Computed values

compound; space group; case; theory; remark; result; experiment
SrCa₂TeO₆; R-3, No. 148; -; optPBE-vdW; without LO-TO splitting; highest optical phonon frequency at Γ 665 cm⁻¹; -
VMoSe₄; P-6m2, No. 187; -; BEEF-vdW; -; formation enthalpy -0.65 eV/atom; -
YSc₂GaN₄; R3m, No. 160; -; DFT (r2SCAN); -; electron band mass 0.35 m_0; -
GeSn₃O₈; Pmmm, No. 47; -; hybrid DFT (HSE06); -; computed energy band gap 2.72 eV; -
NiCu₂Ag₂; Cm, No. 8; -; hybrid DFT (HSE06); -; "density of states within about 0.4 eV of the Fermi energy 0.304 states/eV per atom; ω_max(Γ) of the simulation cell 200.1 cm⁻¹; formation energy referenced to the I4/m phases of NiCu₄ and NiAg₄ 61.20 meV per atom"; -
ZnGa₂SnN₄; Pmm2, No. 25; -; DFT (r2SCAN); doubtful: the gap is so narrow that the bands may be inverted; hole effective mass mh* harmonically averaged over directions 0.819 m_0; -
Ta2NbGa2; P4/mbm; -; DFT-LDA; doubtful: it includes the strain energy of another functional's geometry; formation enthalpy -0.32 eV/atom; -
TiNbCN; P4/mmm, No. 123; fixed ZrNbCN cell; PBEsol+DMFT; -; "highest long-lived on-site d-electron moment in the paramagnetic (PM) phase 0.124 μB; maximum instantaneous local moment of a d shell 1.642 μB; quasi-particle mass in units of the bare band mass 1.159"; -
Ta₄W₂Mo₃; P-3m1, No. 164; -; DFT (PBEsol); -; electrical resistivity at 300 K 5.2 micro-ohm cm; -
CaMg₂PAs; P3m1, No. 156; -; DD-r2SCANH; -; computed energy band gap 2.28 eV; -
Ba2NiCu; Amm2; -; DFT (PBEsol); -; volume 28.8 Å³ per atom; -
Cd4Zn2Se3STe2; C2; -; DFT (PBEsol); -; "isotropic aggregate VP 3.708 km s⁻¹; transverse acoustic velocity vT in polycrystalline form 1.802 km s⁻¹; θD from elastic constants 200.0 K"; -
Ge2SiC; Pmm2; +3% biaxial strain in the (001) plane; optPBE-vdW; doubtful: the k-mesh, or the interpolation on it, may be too coarse; volume 17.2 Å³ per atom; -
molybdenum mononitride; P6₃/mmc, No. 194; (11-20) in-plane biaxial strain of -1.2%; DFT (r2SCAN); -; strain perpendicular to the (11-20) plane 0.857 %; -
Na₂SrCdCl₆; Fm-3m, No. 225; -; DFT (PBEsol); doubtful; hole effective mass mh* harmonically averaged over directions 0.901 m_0; -
Ta2Ti3Mn; R-3m; -; hybrid DFT (HSE06); -; "elastic stiffness coefficient c33 292.0 GPa; elastic stiffness coefficient c44 75.94 GPa; Poisson's ratio (Hill) 0.291; isotropic aggregate VP 5.378 km s⁻¹; transverse acoustic velocity vT in polycrystalline form 2.919 km s⁻¹; θD from elastic constants 385.2 K"; -
EuMn₂Sb₂; P3m1, No. 156; -; DFT (r2SCAN); -; formation enthalpy -0.69 eV/atom; -
L12 Pd₃Sn; -; -; DFT-LDA; -; volume 15.3 Å³ per atom; volume = 15.61 Å³/atom (diffraction)
Zr₂PdAu₃; P4mm, No. 99; -; DFT (PBEsol); -; compression modulus 172 GPa; -
WGe2; I4/mmm; -; DFT (r2SCAN); without LO-TO splitting; highest optical phonon frequency at Γ 271 cm⁻¹; -
antiperovskite Ti₃InN; -; +2% biaxial strain in (001), no Poisson relaxation; vdW-DF3-opt1; without LO-TO splitting; highest optical phonon frequency at Γ 578 cm⁻¹; -
Li₂HgSiSe₃Te; Cm, No. 8; -; PET-OMat-S (machine-learned potential); -; "Hill shear modulus 14.17 GPa; Hill Young's modulus EH 36.86 GPa; ω_max(Γ) of the simulation cell 406.8 cm⁻¹; Poisson's ratio (Hill) 0.301; isotropic aggregate VP 3.217 km s⁻¹; transverse acoustic velocity vT in polycrystalline form 1.717 km s⁻¹"; -
Y₂Ga₃N₅; Imm2, No. 44; -; DFT (PBEsol); without LO-TO splitting; highest optical phonon frequency at Γ 728 cm⁻¹; -
Pt₇Ni₂; P-31m, No. 162; -; BEEF-vdW; -; "density of states within about 0.2 eV of the Fermi energy 1.578 states/eV per atom; spin polarisation near the Fermi level -47.70 %; max. atomic spin moment ms 0.939 μB"; -